1. Fe3Ni3Pt2 (Pmmm): r²SCAN V/N 12.4 Å3/atom
2. SmAu3Al7 (No. 167): r²SCAN V/N 18.0 Å3/atom [measured: volume = 17.86 Å³/atom (diffraction)]
3. Nd6CdSi2S14 (No. 143): r²SCAN V/N 22.7 Å3/atom
4. KYPo2 (No. 166): r2SCAN+rVV10 V/N 37.3 Å3/atom